[SCAN] tetragonal ADA (ADA): unit-cell parameter a = 7.571 Å, unit-cell edge length c = 7.735 Å; vs measured: a = 7.679, c = 7.715 Å (tetragonal, paraelectric, 216 K)
[r²SCAN0] full-Heusler Pd2HfIn: ΔEf = -0.89 eV/atom
[HSE06] L12 Zr3Al: ΔEf = -0.29 eV/atom
[HSE06] diindium tritelluride (Imm2): unit-cell parameter a = 4.410 Å, lattice parameter b = 13.304 Å, unit-cell edge length c = 6.347 Å
[r²SCAN0] CsDyZnTe3 (Cmcm): unit-cell parameter a = 4.411 Å, lattice parameter b = 17.060 Å, unit-cell edge length c = 11.681 Å; vs measured: a = 4.384, b = 16.709, c = 11.619 Å (153 K, diffraction, on the paper's own axes)
[PBE0] marcasite iron ditelluride (Pnnm): calculated band gap = 1.97 eV; vs measured: band gap 0.92 eV (thermal gap)
[PBE0] W5B21 (P6_3/m): ΔEf = -0.23 eV/atom
[HLE17] antifluorite dipotassium selenide (Fm-3m), at the r2SCAN+rVV10 geometry: calculated band gap = 3.38 eV
[optB86b-vdW] marcasite chromium diantimonide: sound velocity, longitudinal = 4.39 km/s, transverse sound speed cT = 2.59 km/s, Debye characteristic temperature = 299 K; vs measured: Debye temperature 291.1 K (single crystal, calorimetric, T^3 fit of low-temperature heat capacity)
[HSE06+D3] Ti2Ga (P6_3/mmc): unit-cell parameter a = 4.434 Å, unit-cell edge length c = 5.369 Å; vs measured: a = 4.514 Å (B8_2 (Ni2In type))
[PET-MAD, harmonic, on a structure that the potential relaxed and DFT didn't] zinc-blende cuprous bromide (remark: without LO-TO splitting): highest Γ-point phonon frequency = 136 cm^-1; vs measured: highest zone-centre phonon 138 cm⁻¹ (single crystal, 80 K, Raman)
[r2SCAN] tetragonal LaOCl (P4/nmm): ΔEf = -3.51 eV/atom; vs measured: formation enthalpy -3.502 eV/atom (powder, average of published experimental values)
[PBE0] cubic nickel(II) chromite: ΔEf = -2.11 eV/atom; vs measured: formation enthalpy -1375.7 kJ/mol (cubic, 298 K)
[B3LYP] tetragonal strontium dicarbide (I4/mmm): calculated minimum direct energy gap = 4.40 eV
[r2SCAN] danburite (CaSi2B2O8): calculated minimum direct energy gap = 6.48 eV
[r²SCANh] U3Si (I4/mcm) (remark: in its own antiferromagnetic order): net magnetization = 0.00 Bohr magnetons per atom